First-principles data

Compound & Symmetry & System & Method & Remark & Result & experimental value \\
\hline
AgCu & R-3m & -0.75% uniaxial strain along [0001] & r²SCAN & - & mean transverse strain ε$_{trans}$ 0.225 % & - \\
SrBi$_2$SnO$_6$ & R3, no. 146 & under biaxial strain of -1.6% in the (10-10) plane & HSE06 & doubtful: the cells may differ in a second way, such as a distortion that only some of them made, so their differences needn't come from the stated change & calculated bandgap energy 4.3 eV & - \\
ZrW$_2$ & P6$_3$/mmc, no. 194 & - & HSE06 & - & C$_{33}$ 361.4 GPa; C$_{44}$ 80.45 GPa; Poisson's ratio (Hill) 0.315; longitudinal acoustic velocity (polycrystalline average) 5.098 km/s; transverse wave speed c$_T$ in a polycrystalline solid 2.651 km/s; elastic Debye temperature θ$_D$ 334.4 K & - \\
MgSnF$_6$ & Fm-3m, no. 225 & - & revPBE0 & - & calculated bandgap energy 8.4 eV & - \\
FeB & Cmcm, no. 63 & [010] axis strained uniaxially by +1.5% & PBEsol & - & atomic volume 8 Å^3/atom & unstrained FeB (Pnma): volume 8.23 Å³/atom (300 K, diffraction) \\
FeGa & Pm-3m, no. 221 & - & PBEsol & - & N(E) within ~0.2 eV of E$_F$ 1.147 states/eV per atom; Fermi velocity averaged over the Fermi surface 2.778 10⁵ m/s; degree of spin polarisation around E$_F$ -73.73 %; Voigt–Reuss–Hill shear modulus 91.81 GPa; Young's modulus E in the Hill approximation 238.9 GPa; C$_{11}$ 267.1 GPa & - \\
Ta5WRu6 & Immm & - & PBEsol & - & bulk modulus K 280 GPa & - \\
Nb$_5$Mo & P4/mmm, no. 123 & sheared by +1.8% between the [001] and [110] axes & AM05 & - & N(E) within ~0.2 eV of E$_F$ 1.196 states/eV per atom & - \\
Ba$_2$CdBr$_6$ & P-31m, no. 162 & - & mBEEF & - & calculated minimum direct energy gap 3.857 eV & - \\
CoNi2 & C2/m & - & r²SCAN & - & N(E) within ~0.2 eV of E$_F$ 0.859 states/eV per atom; degree of spin polarisation around E$_F$ -68.65 %; highest spin moment of any atom 1.907 μ_B & - \\
FeMg$_6$Ge$_2$ & P-62m, no. 189 & - & r²SCAN & - & a-axis lattice constant 7.851 Å; c-axis lattice parameter 3.151 Å; D$_{calc}$ 3.425 g/cm3; average nearest-neighbor distance ⟨d$_{NN}$⟩ 2.799 Å; distance from magnesium to the closest atom in its first coordination shell 2.702 Å; distance from Mg to its farthest first-shell neighbor 3.181 Å & - \\
Pd$_2$Ga & I4/mcm, no. 140 & - & PBEsol & - & D$_{calc}$ 10.57 g/cm3; average nearest-neighbor distance ⟨d$_{NN}$⟩ 2.542 Å; a-axis lattice constant 5.809 Å; Ga-site bond length averaged over the 10 nearest neighbours 2.560 Å & - \\
Mg$_6$Si$_2$NF & Fm-3m, no. 225 & - & LDA & - & enthalpy of formation -0.8 eV atom⁻¹ & - \\
ordered Ba$_2$Zn$_{0.5}$Cd$_{0.5}$ & P4/nmm, no. 129 & - & PET-MAD-S 1.6 (machine-learned potential) & - & enthalpy of formation -0.2 eV atom⁻¹ & - \\
KBaBi & P-62m, no. 189 & - & MN12-SX & - & calculated bandgap energy 0.9 eV & - \\
BaSnO$_3$ & R-3, no. 148 & under 20 GPa pressure & r²SCAN & - & calculated bandgap energy 3.9 eV & BaSnO3 (perovskite, Pm-3m) at ambient pressure: band gap 3.1 eV \\